Simulation summary

Task: estimate the r2SCAN+rVV10 result for BaZnF4 (space group Cmcm).
Answer: density 5.49 g cm⁻³ and E_coh 4.66 eV atom⁻¹

Task: estimate the hybrid DFT (HSE06) result for CaCd2As2 (space group P-3m1).
Answer: calculated electronic band gap 0.95 eV

Q: What does r2SCAN+rVV10 give for Li6Si2O7 (space group P-42_1m)?
A: The bulk elastic modulus is 72 GPa.

Task: estimate the r2SCAN+U result for FeAlF5 (space group C2/c).
Answer: magnetic moment 0.00 Bohr magnetons per atom

Task: estimate the PBEsol+DMFT at 600 K result for K2MnF4 (space group I4/mmm) (double counting: following, kelvin: 600).
Answer: percentage of magnetic-ion-derived states at the poorer edge of the DMFT gap Eg, reported as 0 if Eg is zero or set by a wide band 0.0 %

Task: estimate the hybrid DFT (HSE06) result for Mg2O(OH)2 (space group P-3m1).
Answer: calculated electronic band gap 5.90 eV

Task: estimate the DFT-PBE result for Ni3B4As4 (space group P-43m).
Answer: mean atomic volume 12.5 Å^3/atom

Q: What does r2SCAN+D4 give for AsHF6 (space group P1)?
A: The density is 3.35 g cm⁻³ and the E_compound − E_competing phases is -20 meV/atom.

Task: estimate the DFT (r2SCAN) result for HfTaW6Mo (space group P-3m1).
Answer: density 17.47 g cm⁻³, E_coh 7.57 eV atom⁻¹ and DOS at the Fermi level 0.46 per eV per atom

Task: estimate the DFT (r2SCAN) result for LiSrAuC4 (space group C2).
Answer: density 4.49 g cm⁻³ and E_coh 5.17 eV atom⁻¹

Q: What does r2SCAN+U+rVV10 give for Rb2NaCrCl6 (space group Fm-3m)?
A: The largest site-resolved magnetic moment is 2.73 μ_B, the magnetic polarization J is 0.00 T and the ferromagnetic stabilization energy relative to the lowest competing magnetic order is -1 meV per magnetic atom.

Q: What does DFT (r2SCAN) give for KO2 (space group C2/c) (remark: the magnetic order is undecided)?
A: The largest site-resolved magnetic moment is 0.32 μ_B, the magnetic polarization J is 0.00 T and the ferromagnetic stabilization energy relative to the lowest competing magnetic order is 0.0 meV per magnetic atom.

Q: What does PBEsol+DMFT at 600 K with a fixed double counting give for Gd2Cr2C3 (space group C2/m) (double counting: fixed, kelvin: 600)?
A: The percentage of magnetic-ion-derived states at the poorer edge of the DMFT gap Eg, reported as 0 if Eg is zero or set by a wide band is 0.0 %.

Task: estimate the DFT-PBE result for ZrOsP (space group P-62m) (no spin).
Answer: modulus of rigidity 77 GPa and modulus of elasticity 208 GPa

Q: What does DFT (r2SCAN) give for Na4Bi2HgO8 (space group P2)?
A: The mean atomic volume is 14.2 Å^3/atom.

Task: estimate the DFT (r2SCAN) result for HfVCo (space group Cmcm).
Answer: calculated electronic band gap 0.00 eV

Q: What does r2SCAN+U give for β-LiVO(AsO4)?
A: The mean atomic volume is 11.3 Å^3/atom.
As measured, it has a volume of 11.39 Å³/atom (diffraction).

Task: estimate the DFT (r2SCAN) result for Na3Sc2F9 (space group R32).
Answer: density 2.16 g cm⁻³, E_compound − E_competing phases 110 meV/atom and E_coh 5.00 eV atom⁻¹

Task: estimate the DFT (r2SCAN) result for KCo2AsTe (space group I4mm).
Answer: magnetic moment 0.00 Bohr magnetons per atom

Q: What does r2SCAN+rVV10 give for TlFe2S2 (space group Cmmm)?
A: The mean atomic volume is 19.2 Å^3/atom.

Task: estimate the DFT (r2SCAN) result for NiGeO3 (space group R-3).
Answer: largest site-resolved magnetic moment 1.65 μ_B, magnetic polarization J 0.00 T and ferromagnetic stabilization energy relative to the lowest competing magnetic order -4 meV per magnetic atom

Q: What does DFT (r2SCAN) give for K2RuO4 (space group P-62m)?
A: The density is 3.69 g cm⁻³, the E_compound − E_competing phases is 36 meV/atom and the E_coh is 4.24 eV atom⁻¹.

Task: estimate the r2SCAN+rVV10 result for LiSbO2 (space group C2/c).
Answer: calculated electronic band gap 1.22 eV

Q: What does r2SCAN+rVV10 give for BiAsPoO2 (space group P2_1/c)?
A: The calculated electronic band gap is 1.01 eV.

Task: estimate the DFT (r2SCAN) result for BaBe2Ge2O7 (space group Pmn2_1).
Answer: mean atomic volume 11.8 Å^3/atom

Task: estimate the DFT (r2SCAN) result for La2CoCrO6 (space group R-3).
Answer: ΔHf -2.87 eV atom⁻¹

Q: What does DFT-PBE give for WOs3 (space group P63/mmc)?
A: The magnetic moment is 0.00 Bohr magnetons per atom.

Q: What does DFT (r2SCAN) give for Cr5Mn2Fe (space group P4/mmm)?
A: The mean atomic volume is 13.0 Å^3/atom.

Q: What does DFT (r2SCAN) give for TiTaNb (space group Fmm2)?
A: The mean atomic volume is 17.8 Å^3/atom.

Task: estimate the r2SCAN+D3 result for KHg5Br11 (space group C2/m).
Answer: magnetic moment 0.00 Bohr magnetons per atom

Task: estimate the DFT (r2SCAN) result for MnFe(CN)6 (space group Fm-3m).
Answer: density 1.84 g cm⁻³, E_compound − E_competing phases 323 meV/atom and E_coh 5.67 eV atom⁻¹

Q: What does derived from G₀W₀@HSE06 give for BiF3 (space group Pnma)?
A: The G0W0 correction to the HSE06 band gap is 1.58 eV.